A (001)-oriented film of CaMoO4 (ca. 8 Å thick, outermost oxygen exchanged for selenium) was studied in PBE, where its EA equals 4.88 eV.
Within PBE, ordered Hg0.5Zn0.5Se(11-20) surface in #156 (thickness t = 8.3 Å) is found to have an EA of 4.15 eV.
Within optB88-vdW, the (110) surface of InN in F-43m (7.1 Å film) is found to have an EA of 4.73 eV. In the lab, InN (P63mc) shows an electron affinity of 5.8 eV.
Within PBEsol, InAlO3(11-20) surface in #161 (thickness t = 10.3 Å) is found to have an EA of 4.82 eV.
Within r2SCAN+D3(BJ), a 2D sheet of W3S4Se2 in #8 (1 layer thick) (remark: doubtful) is found to have an EA of 3.56 eV.
GaAl2PAs2(11-20) surface in #156 (thickness t = 7.9 Å) was studied in PBE+D3(BJ), where its EA equals 4.20 eV.
Within HSE06@PBE, a (0001)-oriented film of CdSnO3 (ca. 15 Å thick, in the ordered crystal's own setting, outermost Cd sites occupied by Zn) is found to have an EA of 5.00 eV.
Within PBEsol+D3(BJ), Si5C(100) surface in #119 (3.6 Å slab, dangling bonds saturated with H) is found to have an EA of 3.47 eV.
The (11-20) surface of Al5PAs4 in R3m (6.0 Å film) was studied in PBE, where its EA equals 5.04 eV.
The (10-10) surface of cinnabar-type HgSe in P3121 (13.5 Å film) was studied in HSE06@PBE, where its EA equals 4.57 eV.
Within r²SCAN, CsCaBr3(10-10) surface in #194 (thickness t = 13.4 Å) is found to have an EA of 1.46 eV.
Within revPBE, ordered Ge0.75Si0.25(11-20) surface in #156 (12.0 Å slab, dangling bonds saturated with H) is found to have an EA of 3.28 eV.
Ga2AlSbAs2(100) surface in #119 (thickness t = 8.2 Å) was studied in r²SCAN, where its EA equals 3.97 eV.
Within optB88-vdW, a 2D sheet of ε-InSe (3L) is found to have an EA of 5.18 eV. Experiment gives InSe (layered, R3m) an electron affinity of 4.45 eV (few layers).
Within LDA, a 2D sheet of ordered In0.5Ga0.5Se in #8 (2L) is found to have an EA of 4.56 eV.
Within PBE, NaCl-type CsI(110) surface (thickness t = 8.3 Å) is found to have an EA of 1.76 eV. In the lab, CsI (Pm-3m) shows an electron affinity of 0.1 eV.
Within LDA, a sheet of MoS2 is found to have an EA of 4.31 eV.
A (0001)-oriented film of SiO2 (ca. 9 Å thick, outermost oxygen exchanged for sulfur) was studied in LDA, where its EA equals 4.33 eV.
rock-salt RbH(110) surface (thickness t = 12.6 Å) was studied in PBEsol, where its EA equals 0.84 eV.
The (11-20) surface of BaS in P63/mmc (6.6 Å film) was studied in r²SCAN, where its EA equals 2.06 eV. As measured, BaS (cubic, Fm-3m) has an electron affinity of 0.84 eV (800 K).
Within PBE+D3(BJ), a 2D sheet of ordered W0.5Mo0.5S1.25Se0.75 in #8 (1 layer thick) (remark: doubtful) is found to have an EA of 3.69 eV.
HInO2(100) surface in #31 (thickness t = 13.3 Å) was studied in PBE+D4, where its EA equals 4.91 eV.
Within RPBE, Ta3N5(001) surface in #63 (thickness t = 10.2 Å) is found to have an EA of 3.28 eV.
Within HSE06@PBE, Al6P2As3Sb(010) surface in #8 (thickness t = 6.1 Å) is found to have an EA of 4.15 eV.